Calculated properties

Compound  Symmetry  Case  Method  Remark  Result  experiment
AlB2-type YB₂  P6/mmm  (11-20)-oriented surface, t_film = 11.5 Å  DFT (PBEsol)  -  workfunction 2.98 eV  -
TiSiC₂  P6₃mc  substitutional P on the C site (P_C) (next to 1 Si and 3 Ti), sublattice concentration 1/16  DFT (PBEsol)  doubtful: the moment doesn't fit the electron count, so bands are partly filled on this k-mesh  net μ_spin per cell 0.874 Bohr magnetons; maximum local spin moment 0.211 Bohr magnetons  -
In₃GaSe₃S  P3m1  substitutional Cd on the In site (Cd_In) (next to 1 In and 3 S), 8.33% Cd-doped  PBE+D3(BJ)  -  cell parameter a 3.936 Å; lattice parameter c 16.13 Å; avg. dopant–NN distance (4 neighbors) 2.598 Å; change in average atomic volume -0.659 %  -
NaCuAs  P6₃/mmc  neutral Cu-on-Na antisite defect (Cu_Na), calculated in a cell of 24 atoms  DFT (PBE)  -  D(E) averaged from about 0.4 eV below to about 0.4 eV above E_F 0.535 states/eV per atom  -
TaSiC2  R3m  -  PET-OMat-S (machine-learned potential)  -  G_VRH 88.45 GPa; aggregate Young's modulus Y (VRH) 230.2 GPa; elastic constant C11 353.5 GPa; elastic constant C12 111.8 GPa; elastic constant C13 101.2 GPa; elastic constant C33 400.9 GPa  -
RuCoAl₂  P4/mmm  neutral Al-on-Co antisite defect (Al_Co), 32-atom supercell, referenced to the pure elements  SevenNet-l3i5 (machine-learned potential)  -  formation energy E_f 0.94 eV  -
anosovite-type Ta₃N₅  -  (001)-oriented surface, t_film = 15.4 Å  DFT (PBEsol)  -  specific surface energy 1.91 J/m2  -
Ti₃CN₂  Immm  (010)-oriented surface, t_film = 6.3 Å  DFT-LDA  doubtful: it includes the strain energy of another functional's geometry  specific surface energy 1.79 J/m2  -
Ba₂N  R-3m  (11-20)-oriented surface, t_film = 5.9 Å  DFT (r2SCAN)  -  specific surface energy 0.38 J/m2  -
Ti₂Pd₃  Cmcm  (001)-oriented surface, t_film = 4.6 Å  DFT (PBE)  doubtful: it includes the strain energy of another functional's geometry  specific surface energy 1.59 J/m2  -
CuAu-ordered CuInSe₂  -  neutral O in an interstitial position (Oᵢ), 32-atom supercell, referenced to the pure elements  r2SCAN+D4  -  formation energy E_f -0.07 eV  -
CaZnF4  I41/a  -  DFT (PBE)  -  V/N 13.4 Å^3/atom  volume = 13.00 Å³/atom (diffraction)
TiNbO₄  Cmmm  (100)-oriented surface, t_film = 6.7 Å  optB88-vdW  doubtful: the average over energy may be far from the value at the Fermi level itself, and can even change the other way  D(E) averaged from about 0.2 eV below to about 0.2 eV above E_F 0.491 states/eV per atom  -
wurtzite AlAs  P63mc  (10-10) surface, 10.4 Å film  SCAN  doubtful: it includes the strain energy of another functional's geometry  specific surface energy 0.78 J/m2  -
ZrTiCoSi2  I-4m2  (100) surface, 7.6 Å film  DFT (PBEsol)  -  D(E) averaged from about 0.2 eV below to about 0.2 eV above E_F 0.761 states/eV per atom; spin polarisation in the vicinity of the Fermi level -13.77 %; maximum local spin moment 0.398 Bohr magnetons  -
Sc₂In₂GaN₅  R3m  substitutional S on the N site (S_N) (next to 3 In and 3 Sc), sublattice concentration 1/20  rVV10  doubtful: it includes the strain energy of another functional's geometry  substitutional energy 1.45 eV  -